Compound, Symmetry, Case, Theory, Remark, Volume [Å³/atom], measured
CGe3Si2Sn2, "Pmm2, orthorhombic", -, LDA, -, 20.4, -
Cu3Pd, "R-3m, rhombohedral", -, HSE06, -, 13.0, Cu3Pd (P4/mmm): volume 12.50 Å³/atom (diffraction)
B11 TiAu, P4/nmm, -, MACE-MPA-0 (machine-learned potential), -, 16.8, TiAu (Pm-3m): volume 17.23 Å³/atom (diffraction)
AgAuBaSe2, "Cmme, orthorhombic", -, r2SCAN+SOC, -, 25.6, -
YbPdCu4, F-43m, -, r2SCAN+SOC, -, 14.2, -
Ga5InSb7Tl, "R3m, rhombohedral", -, r2SCAN, -, 30.9, -
Ag2HgGeTe4, I-4, -, r2SCAN, -, 32.3, -
AuGeAs, R3m, -, r2SCAN, -, 24.2, -
Ga2InN3, "Imm2, orthorhombic", at 2.5 GPa, TM, -, 12.5, -
AgH6IrKNa, "F-43m, cubic", -, PBEsol, -, 10.9, -
MgTiGa2, P4/mmm, -0.8% uniaxial strain along [001], LDA, -, 15.5, -
GaInN4Sc2, "R-3m, rhombohedral", -, PBEsol, -, 11.1, -
Mg3ZnO4, P-6m2, at 1.5 GPa, PET-MAD-S 1.6 (machine-learned potential), -, 10.9, -
Ti2Zn2NiCuAl2, P-4m2, -, PBEsol, -, 13.6, -
C2VW, "R-3m, rhombohedral", -, PET-MAD-S 1.6 (machine-learned potential), -, 9.7, -
Sc2Te, I4/mmm, +1.5% biaxial strain in the (001) plane, HSE06, -, 22.9, -
LiIn2AsS2, I-4m2, -, PBEsol, -, 24.2, -
Sr2LaFeO6, Fm-3m, -, HSE06, not the ground state, 14.0, -
Hg4SeS3, P-43m, -, PET-OMat-S (machine-learned potential), -, 27.9, -
As2Cr3O2Sr2, "I-4m2, tetragonal", at 12 GPa, r2SCAN, -, 15.0, -
Sr2SH2, I4/mmm, -, HSE06, -, 19.0, -
YbNi4Cd, F-43m, -1% biaxial strain in the (111) plane, PBEsol, -, 13.5, -
La4NiPt3Si4, "C2, monoclinic", at 1.5 GPa, HSE06, -, 21.3, -
NiRh2Zn3, "P4/mmm, tetragonal", -, PBEsol, -, 12.6, -
Al5As2P2Sb, "R3m, rhombohedral", at 1.5 GPa, LDA, -, 22.2, -
K2NaP, F-43m, -, MACE-MPA-0 (machine-learned potential), -, 26.9, -
Ni3RuY4, "P4/mmm, tetragonal", -, r2SCAN+rVV10, -, 19.0, -
GaIn4P2Sb3, "R3m, rhombohedral", -, N12, -, 29.4, -
Al2NiRu, "Fm-3m, cubic", -, PBEsol, -, 12.5, -
half-Heusler GeNiZr, "F-43m, cubic", +3% biaxial strain in the (001) plane, SG4, -, 17.1, -
F3Li3MoO3, "R3, rhombohedral", -, r2SCAN, -, 10.2, -
FePb2, P42/mnm, -, HSE06, not the ground state, 27.9, -